rock-salt rubidium fluoride (space group Fm3̄m) / DFT-LDA / shear modulus (Hill average): 16.67 GPa / Young's modulus (Hill average): 43.74 GPa / elastic constant C11: 83.95 GPa / elastic constant C12: 16.09 GPa / elastic constant C44: 9.91 GPa / highest zone-centre vibration of the computed cell: 190.6 cm⁻¹; vs experimental value: shear modulus = 13 GPa (rocksalt), Young's modulus = 33.35 GPa (NaCl structure, polycrystal, 298 K, Voigt-Reuss-Hill average of single-crystal constants, from single-crystal elastic constants), C11 = 57 GPa (rock salt, single crystal), C12 = 14 GPa (NaCl type, single crystal, 298 K), C44 = 9.25 GPa (rocksalt)
PbSb2O6-type strontium metaantimonate (space group P3̄1m) / HSE06@PBE / calculated smallest direct gap: 4.922 eV
ordered InP₀.₇₅Sb₀.₂₅ (space group I4̄2m) / DFT-LDA / energy of formation: -0.17 eV/atom
potassium lanthanum oxide KLaO₂ (space group R3̄m) / PET-OMAD-S (machine-learned potential) / shear modulus (Hill average): 69.75 GPa / Young's modulus (Hill average): 169.1 GPa / elastic constant C11: 207.6 GPa / elastic constant C12: 48.02 GPa / elastic constant C13: 22.15 GPa / elastic constant C33: 284.4 GPa
BaAlSi (space group P-6m2) / DFT (PBEsol) / density: 3.966 g/cm³ / mean distance to the nearest neighbour: 2.830 Å / lattice constant a: 4.286 Å / lattice constant c: 5.063 Å / mean distance from the Ba site to its 12 nearest neighbours: 3.540 Å
titanium molybdenum silicide TiMoSi (space group I4₁md) / DFT-LDA (remark: doubtful) / density of states within about 0.2 eV of the Fermi level: 0.676 states/eV per atom
trigonal trimagnesium diantimonide / DFT (r2SCAN) / volume: 26.2 Å³/atom; vs experimental value: volume = 26.18 Å³/atom (diffraction)
LuBS3 (space group R-3c) / DFT (PBEsol) / volume: 20.4 Å³/atom